Computed values

1. Sr3Sc2Ge3O12 in Ia-3d: r²SCAN cell volume per atom 13.1 Å³ per atom
2. Ba3In4Sn4 in Immm: r²SCAN reflectance trough wavelength 540 nm, reflectance at the dip 54 %
3. MgZr2Ge2 in P4/mbm: r²SCAN cell volume per atom 19.1 Å³ per atom
4. CaMgPd4Sn2 in R-3m: r²SCAN 11 component of the elastic stiffness tensor in Voigt notation 181 GPa, 12 component of the elastic stiffness tensor in Voigt notation 90.2 GPa, 13 component of the elastic stiffness tensor in Voigt notation 56.2 GPa, 33 component of the elastic stiffness tensor in Voigt notation 61.3 GPa, 44 component of the elastic stiffness tensor in Voigt notation 34.8 GPa, 14 component of the elastic stiffness tensor in Voigt notation -15.3 GPa
5. KLiCdS2 in P3m1: HSE computed min. direct gap 2.70 eV, computed E_g (with SOC) 2.68 eV
6. MoPdPt4 in C2/m: r²SCAN density of electronic states at ε_F 1.04 per eV per atom
7. Ta in P-421m: r²SCAN unscreened Drude plasma energy 1.75 eV, smallest eigenvalue of the unscreened plasma frequency tensor 1.66 eV, lowest plasmon energy 21.83 eV, negative of the ratio of the real to the imaginary part of the permittivity at 633 nm 0.05, solar absorptance at zero transmittance 36 %, visible transmittance T_vis at a film thickness of 10 nm 16 %; vs lab value: Ta (Im-3m): plasma energy 7.2 eV (295 K, Drude fit)
8. chalcopyrite AgAlSe2: r2SCAN shifted to the HSE06 gap ordinary-ray index of refraction at a wavelength of 589 nm 2.61, refractive index for 589 nm light polarised parallel to the c-axis 2.57; vs lab value: refractive index 2.47 (chalcopyrite)
9. La2Ni3ZnSi4 in P-4m2: r²SCAN 5d-projected local density of states at the Fermi level per eV per lanthanum atom 0.51, 4f-projected local density of states at the Fermi level per eV per lanthanum atom 0.076, 3d-projected local density of states at the Fermi level per eV per nickel atom 0.39, 3d-projected local density of states at the Fermi level per eV per zinc atom 0.015, 3p-projected local density of states at the Fermi level per eV per silicon atom 0.28
10. Tl7SbH12 in Pm: r²SCAN Drude plasma frequency 2.38 eV, root mean square (RMS) electron velocity on the Fermi surface 5.43 ×10⁵ m/s, resistivity–mean free path product (ρλ) 51.4 ×10⁻¹⁶ Ω m², lowest plasma frequency ω_p 0.05 eV, maximum plasma energy ħω_p 3.08 eV, figure of merit ρλ along the optimal transport axis 31.9 ×10⁻¹⁶ Ω m²
11. Ba3Y2WO9 in Immm: r²SCAN enthalpy of formation -3.25 eV atom⁻¹
12. SrMgRh4 in F-43m: r²SCAN absorptive part of the interband relative permittivity at 0.5 eV 65, absorptive part of the interband relative permittivity at 0.75 eV 52, absorptive part of the interband relative permittivity at 1 eV 59, absorptive part of the interband relative permittivity at 1.25 eV 68, absorptive part of the interband relative permittivity at 1.5 eV 38, absorptive part of the interband relative permittivity at 2 eV 14
13. Sc3Hf3TaN8 in R-3m: r²SCAN N 2p orbital occupancy per atom 4.2, centroid of the occupied N 2p PDOS (E_F = 0) -4.54 eV
14. BaCoP in P21/c: r²SCAN Bader partial charge averaged over Ba sites 1.24 e, Bader partial charge averaged over Co sites -0.09 e, Bader partial charge averaged over P sites -1.15 e
15. NdPdGe2 in Cmcm: r²SCAN shear elastic modulus 37.7 GPa, modulus of elasticity 101 GPa, Poisson's ratio 0.33, ρ_calc 8.04 g cm⁻³, K 99.1 GPa, universal elastic anisotropy (A_U) 0.27
16. RbK2AgO in P4/mmm: r2SCAN+rVV10 K quadrupolar coupling constant C_Q (absolute value) 12.8 MHz, highest-frequency K NQR line 6.42 MHz, V_zz(Ag) -0.33 ×10²¹ V/m², (V_xx − V_yy)/V_zz at the Ag site 0.00, V_zz(O) -0.72 ×10²¹ V/m², (V_xx − V_yy)/V_zz at the O site 0.00
17. Sc2Ni4AlSi3 in P-4m2: r²SCAN Al quadrupolar coupling constant C_Q (absolute value) 4.50 MHz, highest-frequency Al NQR line 1.35 MHz
18. AuSbI4 in C2/c: r2SCAN+rVV10 cell volume per atom 45.4 Å³ per atom
19. CoRh2TeO8 in Cmmm: r2SCAN+U Drude plasma frequency 0.49 eV, root mean square (RMS) electron velocity on the Fermi surface 1.73 ×10⁵ m/s, resistivity–mean free path product (ρλ) 388 ×10⁻¹⁶ Ω m², lowest plasma frequency ω_p 0.21 eV, maximum plasma energy ħω_p 0.76 eV, figure of merit ρλ along the optimal transport axis 183 ×10⁻¹⁶ Ω m²
20. CdIn2Br2Cl2 in C2/m: r2SCAN+rVV10 energy above the ground-state hull 36 meV/atom, energy of cohesion 2.75 eV atom⁻¹, ρ_calc 4.48 g cm⁻³
21. Hg5At2 in C2/m: r2SCAN+rVV10 b-axis hole mass m_h,b 0.28 mₑ, m_h at 3° to the (001) plane normal 0.59 mₑ, hole band mass in a direction inclined at 3° to [100] 2.0 mₑ
22. Ca2PaP3 in C2/m: r²SCAN average Bader volume of Ca 13.9 Å³, average Bader volume of Pa 20.2 Å³, average Bader volume of P 32.4 Å³
23. lithiowodginite (LiTa3O8): r²SCAN 46 component of the elastic stiffness tensor in Voigt notation 8.8 GPa
24. SrZn2Br6 in C2/c: r2SCAN+rVV10 shifted to the HSE06 gap threshold energy for direct absorption of 1 per micrometer 4.80 eV, computed absorption threshold measured from the band-gap energy 0.09 eV, threshold energy for direct absorption of 10 per micrometer 5.54 eV, α at 589 nm (direct transitions only) 0.00 per μm, maximum theoretical PV efficiency for a 0.5-micrometer-thick absorber (direct absorption only) 0.0 %